First-principles data

Task: estimate the PET-OMat-S (machine-learned potential) result for TaW5Ti2 in I4/mmm.
Answer: K$_{0}$ 222 GPa

Task: estimate the r²SCAN result for WSnO$_{4}$ in #65.
Answer: K$_{0}$ 219 GPa
When WSnO4 (Pnna) is measured, the bulk modulus is 73.6 GPa (synchrotron powder XRD in a diamond-anvil cell).

Task: estimate the GGA-PBEsol result for MgNb$_{2}$O$_{6}$ in #38.
Answer: K$_{0}$ 58 GPa

Task: estimate the GGA-PBEsol result for MgAg$_{2}$GeS$_{4}$ in #82.
Answer: K$_{0}$ 65 GPa

Q: What does GGA-PBEsol give for AgIn$_{3}$P$_{2}$Se$_{2}$ in #115?
A: The K$_{0}$ is 60 GPa.

Q: What does PET-OMat-S (machine-learned potential) give for Zn$_{2}$OSe in #122?
A: The K$_{0}$ is 86 GPa.

Q: What does BEEF-vdW give for CsCuTe in #194?
A: The K$_{0}$ is 24 GPa.

Q: What does LDA give for Ni$_{4}$Al$_{3}$Ge in #229?
A: The K$_{0}$ is 188 GPa.

Q: What does SOGGA give for FePd3Al4 in P4/mmm?
A: The K$_{0}$ is 181 GPa.

Q: What does GGA-PBEsol give for TaV5 in Cmmm?
A: The K$_{0}$ is 196 GPa.

Q: What does GGA-PBEsol give for HfPdAgCd in #216?
A: The K$_{0}$ is 142 GPa.

Q: What does GGA-PBEsol give for FrScO$_{2}$ in #122?
A: The K$_{0}$ is 51 GPa.

Q: What does GGA-PBEsol give for MgZn$_{3}$Se$_{3}$Te in #156?
A: The K$_{0}$ is 55 GPa.

Q: What does GGA-PBEsol give for MgTi2B6 in P6/mmm?
A: The K$_{0}$ is 224 GPa.

Task: estimate the GGA-PBEsol result for Ca3As2 in P-3m1.
Answer: K$_{0}$ 33 GPa

Task: estimate the r²SCAN result for Sc$_{2}$TlO$_{4}$F in #12.
Answer: K$_{0}$ 155 GPa